[HSE06+D3(BJ)] Ga₅Al₃TeSe₇ (space group P3m1, No. 156), under biaxial strain of -0.75% in the (0001) plane: volume = 24.0 Å³ per atom
[DFT-HSE06] RbNa₂AuO₂ (space group Pnnm, No. 58): calculated smallest direct gap = 3.482 eV
[DFT-r2SCAN] Pd₃Al (space group Immm, No. 71): lattice constant a = 4.000 Å, lattice constant b = 4.015 Å, lattice constant c = 7.253 Å, density = 9.871 g/cm³, mean distance to the nearest neighbour = 2.699 Å, mean distance from Al to its 12 nearest neighbours = 2.746 Å
[HISS+SOC] In₄Al₃P₆Bi (space group Cm, No. 8): calculated band gap = 1.44 eV
[DFT-r2SCAN] Sb₄AlP₄As (space group I-4m2, No. 119): density = 4.414 g/cm³, mean distance to the nearest neighbour = 2.572 Å, lattice constant a = 3.876 Å, lattice constant c = 35.70 Å, mean distance from the Sb site to its 4 nearest neighbours = 2.711 Å
[rVV10] Cr2AlGaS6 (space group Cm): energy of formation = -0.92 eV per atom
[DFT-HSE06] Ti₂AuC MAX phase: energy of formation = -0.75 eV per atom
[PET-OMAD-S (machine-learned potential)] Ga₂AlPAs₂ (space group I-4m2, No. 119): volume = 21.9 Å³ per atom
[DFT-r2SCAN] Sr3Sc2O6 (space group I4/mmm), +1.2% biaxial strain in the (001) plane: strain normal to the (001) plane = -0.784 %
[DFT-r2SCAN] Pb₃ZnTe₄ (space group C2/m, No. 12), in the Pb₃CdTe₄ lattice: calculated band gap = 0.36 eV
[DFT-PBEsol] Mg₂AuAg (space group I-4m2, No. 119): lowest optical phonon at the zone centre (negative if imaginary) = 90.87 cm⁻¹, resistivity from phonons at 300 K (in the basal plane) = 4.422 μΩ cm, resistivity from phonons at 300 K (along c) = 8.084 μΩ cm, electron-phonon coupling constant λ = 0.186, electrons' mean free path at 300 K = 27.51 nm
[rVV10] OI₂ (space group I4₁/amd, No. 141): density of states within about 0.4 eV of the Fermi level = 0.772 states/eV per atom
[MACE-MPA-0 (machine-learned potential)] TaNbCSe₂ (space group C2/m, No. 12) (remark: doubtful: it includes the strain energy of another functional's geometry): energy of formation = -0.78 eV per atom
[GFN1-xTB (tight binding)] ordered Ge₀.₄Sn₀.₆ (space group R3m, No. 160) (remark: without LO-TO splitting): top optical phonon = 242 cm⁻¹
[LDA+SOC] PbSnTe₂ (space group R-3m, No. 166): calculated smallest direct gap = 0.298 eV
[DFT-r2SCAN] YBaCuFeO5 (space group P4mm) (remark: not the ground state; without LO-TO splitting): top optical phonon = 631 cm⁻¹ [experiment: YBaCuFeO5 (alloy, P4/mmm): highest zone-centre phonon = 675 cm⁻¹ (300 K, Raman)]
[DFT-PBEsol] Ga4N3As (space group P3m1), +3% biaxial strain in the (10-10) plane: electron-phonon coupling constant λ = 0.452, electrons' mean free path at 300 K = 10.32 nm
[DFT-r2SCAN] Nb₃B₄ (space group Immm, No. 71), under biaxial strain of -0.8% in the (100) plane: lowest optical phonon at the zone centre (negative if imaginary) = 198.7 cm⁻¹
[HSE12s] Li2Cu (space group I4/mmm), on the lattice of Ag2Cu: lowest optical phonon at the zone centre (negative if imaginary) = 213.1 cm⁻¹
[DFT-HSE06] Li₂NaInCl₆ (space group R3, No. 146): calculated smallest direct gap = 5.156 eV
[LDA (VWN)] GeP (space group P-3m1): calculated band gap = 0.00 eV [experiment: GeP (C2/m): band gap = 0.9 eV]
[SCAN+rVV10] Mg₂PbSnTe₄ (space group Pmm2, No. 25): calculated band gap = 0.52 eV
[vdW-DF] ZrNb₂ReS₈ (space group P3m1, No. 156), under biaxial strain of +1.6% in the (0001) plane: density of states within about 0.4 eV of the Fermi level = 0.609 states/eV per atom
[HSE06+D3(BJ)] Hf₂TiS₅Se (space group Cm, No. 8), uniaxially strained by +1.5% along [100]: volume = 20.8 Å³ per atom
[DFT-HSE06] NaAlAsH (space group P6₃mc, No. 186), in the NaAlPH lattice: calculated smallest direct gap = 3.768 eV
[DFT-PBEsol] CsAgOsO₄ (space group I-4, No. 82), in the CsNaOsO₄ lattice (remark: doubtful: two programs disagree under PBEsol): calculated band gap = 0.73 eV
[HISS] FrScSe₂ (space group R-3m, No. 166): elastic Debye temperature = 226.3 K
[PET-OMAD-S (machine-learned potential)] In₃GaBNP₄ (space group Cm, No. 8): transverse speed of sound in a polycrystal = 2.924 km/s, elastic Debye temperature = 364.9 K
[vdW-DF2] RuAl₂ (space group I4/mmm, No. 139), uniaxially strained by -2.25% along [110] (remark: without LO-TO splitting): top optical phonon = 413 cm⁻¹
[PET-MAD-S 1.6 (machine-learned potential)] In2Al3P5 (space group I-4m2), at 2 GPa: lowest optical phonon at the zone centre (negative if imaginary) = 59.72 cm⁻¹
[DFT (LDA)] GeO₂ (germanium dioxide) (space group Ibam, No. 72), 6 GPa (remark: doubtful: it relaxed to a cell whose proportions differ from the given one's by over 8%): lowest optical phonon at the zone centre (negative if imaginary) = 130.2 cm⁻¹
[DFT-r2SCAN] BaSrSn₂N₄ (space group I-4, No. 82): mean electron mass = 0.27 electron masses